Calculated properties

Task: estimate the SevenNet-0 (machine-learned potential) result for NbRuSr2O6 (space group P4/mmm, no. 123).
Answer: mean atomic volume 13.2 Å^3/atom

Q: What does DFT-LDA give for TiSiO4 (space group Cmmm, no. 65)?
A: The mean atomic volume is 8.9 Å^3/atom.

Q: What does GFN1-xTB (tight binding) give for AlB5As6 (space group Amm2, no. 38)?
A: The mean atomic volume is 17.4 Å^3/atom.

Task: estimate the PBE+D3(BJ) result for SnWS4 (space group P-6m2, no. 187) (+1.2% (0001) biaxial strain).
Answer: mean atomic volume 19.9 Å^3/atom

Q: What does DFT-LDA give for CoI2 (space group P4/mmm) (remark: not the ground state)?
A: The mean atomic volume is 33.6 Å^3/atom.

Q: What does PET-OMat-S (machine-learned potential) give for lacunar spinel GaMo4Se8 (-0.5% (111) biaxial strain)?
A: The mean atomic volume is 20.7 Å^3/atom.
Experimentally, unstrained GaMo4Se8 (F-43m) has a volume of 20.17 Å³/atom (diffraction).

Q: What does DFT (PBE) give for TiHf2N2 (space group R3m, no. 160)?
A: The mean atomic volume is 13.2 Å^3/atom.

Task: estimate the GFN1-xTB (tight binding) result for Sn3Ge3Si4 (space group Imm2, no. 44).
Answer: mean atomic volume 25.6 Å^3/atom